{"compound": "CaSrBa2", "space_group": "Cmm2", "method": "rev-vdW-DF2", "cell volume per atom [Å3/atom]": 53.0}
{"compound": "Sn3NiLa2", "space_group": "Pmm2", "method": "BEEF-vdW", "cell volume per atom [Å3/atom]": 27.6}
{"compound": "NbNaCs2Se4", "space_group": "I-42m", "method": "SevenNet-0 (machine-learned potential)", "cell volume per atom [Å3/atom]": 36.4}
{"compound": "Al8CoFeMn2", "space_group": "I4/mmm", "method": "AM05", "cell volume per atom [Å3/atom]": 12.7}
{"compound": "Sr2PtAl", "space_group": "R3m", "system": "-1% uniaxial strain along [11-20]", "method": "HISS", "cell volume per atom [Å3/atom]": 34.3}
{"compound": "ScSbO4", "space_group": "P2_1/c", "method": "r²SCAN+D3(BJ)", "cell volume per atom [Å3/atom]": 11.7}
{"compound": "CuCo2Ti3", "space_group": "P4/mmm", "method": "EAM (force field)", "cell volume per atom [Å3/atom]": 14.4}
{"compound": "CuMnSrP2", "space_group": "I-4m2", "method": "DFT (PBEsol)", "remark": "not the ground state", "cell volume per atom [Å3/atom]": 17.2}
{"compound": "Nb6WAl", "space_group": "Cmmm", "method": "AM05", "cell volume per atom [Å3/atom]": 16.9}
{"compound": "La2Ru2GeSi", "space_group": "P4mm", "method": "r2SCAN meta-GGA", "cell volume per atom [Å3/atom]": 21.9}
{"compound": "WRuO4", "space_group": "I4_1md", "method": "HSE06 hybrid DFT", "cell volume per atom [Å3/atom]": 10.8}
{"compound": "ZnPt3CaSr", "space_group": "R3m", "system": "5 GPa", "method": "WC", "cell volume per atom [Å3/atom]": 18.1}
{"compound": "NbZnF6", "space_group": "P312", "system": "5 GPa", "method": "SevenNet-l3i5 (machine-learned potential)", "cell volume per atom [Å3/atom]": 12.7}
{"compound": "MgCd2Hg2O5", "space_group": "P1", "method": "HSE06 hybrid DFT", "cell volume per atom [Å3/atom]": 15.8}
{"compound": "IrPd5Mo2", "space_group": "Amm2", "method": "r²SCAN+SOC", "cell volume per atom [Å3/atom]": 14.8}
{"compound": "Al2PAs", "space_group": "P3m1", "method": "GFN1-xTB (tight binding)", "cell volume per atom [Å3/atom]": 21.4}
{"compound": "SrZnCl4", "space_group": "I41/a", "method": "r2SCAN meta-GGA", "cell volume per atom [Å3/atom]": 25.4}
{"compound": "GaAl4N2As3", "space_group": "R3m", "system": "+0.75% biaxial strain in the (0001) plane", "method": "r²SCAN+SOC", "cell volume per atom [Å3/atom]": 17.7}
{"compound": "GeSi5C2", "space_group": "Amm2", "system": "3 GPa", "method": "GFN1-xTB (tight binding)", "cell volume per atom [Å3/atom]": 16.1}
{"compound": "NiSrSi", "space_group": "P4/nmm", "system": "(001)-plane biaxial strain: +1%", "method": "CHGNet 0.3.0 (machine-learned potential)", "remark": "doubtful: it relaxed to a cell whose proportions differ from the given one's by over 8%", "cell volume per atom [Å3/atom]": 23.3}
{"compound": "PbIr", "space_group": "Cmcm", "expt.": "PbIr (P63/mmc): volume 19.21 Å³/atom (diffraction)", "method": "AM05", "cell volume per atom [Å3/atom]": 20.5}
{"compound": "RuHfTi4", "space_group": "P4/mmm", "method": "TM", "cell volume per atom [Å3/atom]": 16.9}
{"compound": "ZnCsSbCl6", "space_group": "P312", "method": "PET-OMat-S (machine-learned potential)", "cell volume per atom [Å3/atom]": 34.7}
{"compound": "CdZn2BeTe4", "space_group": "P-42m", "method": "PET-OMat-S (machine-learned potential)", "cell volume per atom [Å3/atom]": 29.3}